Computed values

formula; space group; functional; remark; result; observed
UO2(SO3); P21/m; DFT (r2SCAN); -; static dielectric constant 7.1; -
lithium molybdenum oxide (Li₄MoO₅); P1̄, triclinic; r²SCAN+rVV10; -; volume per atom 8.7 Å³ per atom; volume = 8.91 Å³/atom (diffraction)
Br₂La₂Sb; P3̄m1, trigonal; r²SCAN+rVV10; -; net magnetization 0.00 Bohr magnetons per atom; -
ZrMoP; P-62m; DFT (r2SCAN); -; "α_sol (flat surface) 48 %; LSPR quality factor −ε′/ε″ (λ = 633 nm) 0.00; reflectivity at 633 nm 53 %"; -
lead tantalum selenide (PbTaSe₂); P6̄m2, hexagonal; DFT (r2SCAN); -; computed energy band gap 0.00 eV; band gap = 0 eV (a metal, no gap)
lithium barium bromide (LiBaBr₃); Cmcm, orthorhombic; DFT (r2SCAN); without LO-TO splitting; highest Γ-point phonon frequency 309 cm-1; -
alpha-gallium germanium telluride; -; vdW-DF3-opt2; -; ΔHf -0.21 eV atom⁻¹; -
Hf2TiSb; I-4; DFT (r2SCAN); -; root mean square Fermi velocity 1.53 10⁵ m/s; -